DFT results

Within HSE06@PBE, a sheet of trigonal WSSe (space group P$\bar{3}$m1, No. 164) (layer count 1) (remark: doubtful) is found to have an E$_{vac}$ − E$_{CBM}$ of 3.64 eV.

the orthorhombic CrWB$_2$(010) surface (space group Amm2, No. 38) (film 4.5 angstroms in thickness) was studied in rVV10 (remark: doubtful: it includes the strain energy of another functional's geometry), where its surface energy γ equals 4.06 J/m2.

Within PBEsol, a neutral Sb-site vacancy in orthorhombic FeSbO$_4$ (space group Cmmm, No. 65) (supercell size: 24 atoms, reference: pure elements) (remark: doubtful) is found to have an E$_{form}$ of 6.68 eV.

Within r²SCAN, the orthorhombic Ga$_3$PAs$_2$(010) surface (space group Imm2, No. 44) (film 11.8 angstroms in thickness) is found to have an E$_{vac}$ − E$_{CBM}$ of 4.00 eV.

cubic BaSrZrSnO$_6$ (space group F$\bar{4}$3m, No. 216) was studied in PBEsol (remark: doubtful: it includes the strain energy of another functional's geometry), where its formation energy referenced to the Fm$\bar{3}$m phases of Ba$_2$ZrSnO$_6$ and Sr$_2$ZrSnO$_6$ equals 2.622 meV/atom.

Within PBEsol, a neutral H interstitial in Mg3TeO6 (space group R-3) (40-atom cell) is found to have a maximum host-atom displacement of 0.385 angstrom.

A neutral Nb vacancy in NbPO5 (space group P4/nmm) (28-atom cell) was studied in PBEsol, where its average nearest-neighbor outward relaxation at the defect site equals 0.037 angstrom and its maximum host-atom displacement equals 0.193 angstrom.

Within HSE06@PBE, the monoclinic ZrO$_2$(010) surface (film 7.8 angstroms in thickness) is found to have an ionisation energy of 4.89 eV.

Experimentally, MgO (rocksalt, Fm-3m) has an electron affinity of 0.85 eV (300 K). the h-MgO(11$\bar{2}$0) surface (film 7.0 angstroms in thickness) was studied in PBE, where its E$_{vac}$ − E$_{CBM}$ equals 2.33 eV.

orthorhombic SnSiO$_4$ (space group C222$_1$, No. 20) was studied in MACE-MPA-0+D3(BJ) (machine-learned potential), where its polycrystalline shear modulus in the Voigt-Reuss-Hill approximation equals 13.52 GPa and its VRH-averaged elastic modulus E equals 27.39 GPa.

A (110) film of TiO2 (about 10 Å thick) was studied in PBE, where its ionisation energy equals 7.38 eV.

the orthorhombic NbWMo(010) surface (space group Fmm2, No. 42) (film 9.0 angstroms in thickness) was studied in PBEsol, where its calculated VBM–CBM gap equals 0.00 eV.

Within PET-MAD-S 1.6 (machine-learned potential), a neutral Ga-site vacancy in tetragonal ZrTi$_2$Ga$_4$ (space group I4/mmm, No. 139) (supercell size: 28 atoms, reference: pure elements) is found to have an E$_{form}$ of 2.39 eV.

Sn2S3Se (space group P3m1) was studied in r2SCAN+D3(BJ), where its unit-cell parameter a equals 3.700 angstrom and its unit-cell edge length c equals 12.05 angstrom.

A neutral interstitial Cu atom in monoclinic GeSi$_2$O$_6$ (space group C2, No. 5) (supercell size: 36 atoms, reference: pure elements) was studied in r²SCAN, where its E$_{form}$ equals 3.44 eV.

Hf4ZrTi2IrSi8 (space group Pm) was studied in PBEsol, where its near-Fermi-level density of states (DOS, window half-width ≈ 0.4 eV) equals 0.430 states/eV per atom.

Within PBE, a (10-10) film of ZrN (roughly 8 Å in thickness, outermost Zr sites occupied by Ta) is found to have a mean nearest-neighbour distance of 2.205 angstrom, a geometric thickness (center to center of the outermost atoms) of 6.659 angstrom and a distance from a substituted site to the nearest host atom in the film of 2.136 angstrom.

Within PBEsol, a N-on-C substitution (site 4 of 5) in rhombohedral Hf$_2$Ta$_2$VC$_5$ (space group R3m, No. 160) (6.67% N-doped) is found to have a unit-cell parameter a of 3.147 angstrom, a unit-cell edge length c of 38.29 angstrom, an avg. dopant–NN distance (6 neighbors) of 2.269 angstrom and a ΔV/V (per-atom volumes) of -0.335 %.

An Al-on-Zn substitution in cubic Li$_4$Zn$_4$As$_3$P (space group P$\bar{4}$3m, No. 215) (1 in every 8 substituted) was studied in PBEsol, where its substitutional energy equals 0.85 eV.

When WS2 (R3m) is measured, the ionisation energy is 5.74 eV (film, 1 layer). Within r2SCAN+rVV10, a sheet of hexagonal WS$_2$ (space group P6$_3$/mmc, No. 194) (layer count 2) is found to have an ionisation energy of 5.46 eV.

tetragonal AlIn (space group P4/mmm, No. 123) was studied in PBE (remark: doubtful: it includes the strain energy of another functional's geometry), where its alloy formation energy referenced to the Fm$\bar{3}$m phases of aluminum and indium equals 181.4 meV/atom.

Experimentally, C (Fd-3m) has a longitudinal speed of sound of 18000 m/s (diamond, average value), a transverse speed of sound of 12.304 km/s (cubic, 0 K) and a Debye temperature of 2200 K (diamond, single crystal, calorimetric). cubic diamond (C) was studied in GFN1-xTB (tight binding), where its polycrystalline longitudinal sound velocity equals 18.36 km/s, its polycrystalline shear wave velocity equals 11.91 km/s and its Θ$_D$ (elastic) equals 2195 K.

Within WC, a S-on-Cl substitution in a sheet of ZrCl (25% S-doped) (remark: doubtful) is found to have a near-Fermi-level density of states (DOS, window half-width ≈ 0.4 eV) of 0.385 states/eV per atom.

Within PBEsol, the (100) surface of MgFeF4 (space group Cmmm) (10.0 Å film) is found to have a mean nearest-neighbour distance of 1.977 angstrom, a separation of the film's two opposite outermost atomic planes of 9.234 angstrom and a shortest interatomic distance of 1.879 angstrom.